Computed values

PET-OMat-S (machine-learned potential) run on Sc3YN [Pm-3m] finished: mean atomic volume = 20.1 Å³ per atom
PBE run on La₂FeNiGa₄ intermetallic [#38] finished: maximum first-shell Ga–neighbour separation r_max = 2.593 Å
PBE run on calcium strontium titanium oxide (Ca₂SrTi₃O₉) [#38], -3% uniaxial strain along [100] finished: CBM effective mass = 0.69 m₀
PBEsol run on Ni₂PdIn₃ intermetallic [#65], +3% biaxial strain in the (001) plane finished: electronic DOS in a window of about ±0.2 eV centered on the Fermi energy = 0.541 states/eV per atom, E_strain = 22.27 meV per atom, ⟨σ∥⟩ (tension positive) = 6.049 GPa
PBEsol run on ScZn₂ intermetallic [#139] finished: bulk modulus B0 = 85 GPa
r2SCAN run on Sn4Se5S3 [Cm], +2% biaxial strain in the (010) plane, other dimensions held finished: average distance from each atom to its closest neighbor = 2.657 Å, minimum first-shell coordination distance d_min of S = 2.597 Å, maximum first-shell S–neighbour separation r_max = 2.627 Å
PBE run on rocksalt AgCl [#225] finished: calculated lowest direct band-gap energy E_dir = 2.884 eV [experiment: smallest direct gap 5.1 eV (roughly, at an unstated temperature, from the absorption edge)]
r2SCAN run on gallium aluminum nitride (GaAl₃N₄) [#156] finished: calculated band gap = 3.93 eV [experiment: GaAl3N4 (alloy, P63mc): band gap 5.2 eV (film, doped, 295 K, photoluminescence)]
PBE run on Ti₅C₂N₃ [#139], +1.5% uniaxial strain along [001] finished: mean lateral strain ε_lat = -0.261 %
PBE run on NbVCN [#156], +1.5% biaxial strain in the (11-20) plane finished: strain along the (112̄0) plane normal = -0.877 %
PBEsol run on GeSe, 2D form, -2% uniaxial strain in its plane, at right angles to a shortest lattice vector finished: transverse in-plane strain ε_trans = 0.848 %
PBE+D3(BJ) run on Ga3SeS2 [C2/m], -0.8% biaxial strain in the (010) plane finished: hole effective mass mh* harmonically averaged over directions = 0.314 m₀, E_strain = 0.662 meV per atom, ⟨σ∥⟩ (tension positive) = -0.595 GPa